Computed values

With HSE12s+SOC, we obtain for a (0001) film of InSn3 (about 11 Å thick, with Ga for the outermost In) a calculated band-gap energy of 0.00 eV.

Calculations on Mn5Ir (P-62m) with OFR2 yield a calculated band-gap energy of 0.00 eV.

With DFT-HSE06, we obtain for a slab cut parallel to the (110) plane of ordered MgZr0.5Ti0.5 (around 8 angstroms thick, outermost magnesium swapped out for silver) a calculated band-gap energy of 0.00 eV.

With HSE12, we obtain for Hf3C (P6_322, #182) a calculated band-gap energy of 0.00 eV.

With rev-vdW-DF2, we obtain for the (1 1 1) facet of Mg6Ga2N (Fm-3m, #225) (film thickness 5.0 Å) a calculated band-gap energy of 0.00 eV.

Calculations on a sheet of Ga2Te5 (Cmc21) (1 layer) with HSE12s yield a calculated band-gap energy of 1.50 eV. Measurements on Ga2Te5 (I4/m) find a smallest direct gap of 1.36 eV (film, optical absorption corrected for scattering).

With B1WC, we obtain for Na3VTe4 (R3m, #160) a calculated band-gap energy of 0.99 eV.

Calculations on Nb3MoAl2C2 (P3m1, #156) with DFT-r2SCAN yield a calculated band-gap energy of 0.00 eV.

With DFT-r2SCAN, we obtain for a (001) film of RaCrS2 (about 9 Å thick (on the ordered crystal's own axes), with Te for the outermost S) a calculated band-gap energy of 0.00 eV.

With OFR2, we obtain for Ba2Y2O5 (C2/m, #12) a calculated band-gap energy of 2.98 eV.

With DFT-HSE06, we obtain for the (101) surface of RbSrSb (P4/nmm) (9.3 Å film) a calculated band-gap energy of 1.48 eV.

With DFT-HSE06, we obtain for a sheet of SnGeSe3 (P21/c) (2 layers) a calculated band-gap energy of 1.67 eV.

Calculations on Ti6C3SO (C2, #5) with DFT-HSE06 yield a calculated band-gap energy of 0.00 eV.

With HSEsol, we obtain for the (1 0 0) facet of SrIr2In2 (P4/nmm, #129) (film thickness 4.5 Å) a calculated band-gap energy of 0.00 eV.

With vdW-DF-cx, we obtain for the (1 0 0) facet of TaCo2Ni (I-4m2, #119) (film thickness 5.4 Å) a calculated band-gap energy of 0.00 eV.

Calculations on the (11-20) facet of YAgAl4Ge2 (R-3m, #166) (film thickness 10.5 Å) with DFT-r2SCAN yield a calculated band-gap energy of 0.00 eV.

Calculations on vacancy-ordered double perovskite Rb2PdBr6 (Fm-3m, #225) with TASK yield a calculated band-gap energy of 1.20 eV.

With DFT-HSE06, we obtain for BeCu2Br4 (I-42m, #121) a calculated band-gap energy of 3.56 eV.

Calculations on Sr2Cu2O3 (C2/m, #12) with r²SCANh yield a calculated band-gap energy of 3.09 eV.

Calculations on the (010) surface of RuCo4Ni (Amm2) (7.5 Å film) with DFT-HSE06 yield a calculated band-gap energy of 0.00 eV.

Calculations on the (10-10) facet of V2W (P-3m1, #164) (film thickness 7.3 Å) with HSEsol yield a calculated band-gap energy of 0.00 eV.

With DFT-HSE06, we obtain for the (0 1 0) facet of IrCo (Pnma, #62) (film thickness 8.4 Å) a calculated band-gap energy of 0.00 eV.

Calculations on the (100) surface of BeHg2Te3 (Cmc21) (19.6 Å film) with HISS yield a calculated band-gap energy of 1.90 eV.

Calculations on beta-Mn-type Pd3Ag2S with DFT-PBEsol yield a calculated band-gap energy of 0.00 eV. As measured, Pd3Ag2S (phase not stated) has a band gap of 0 eV (a metal, no gap).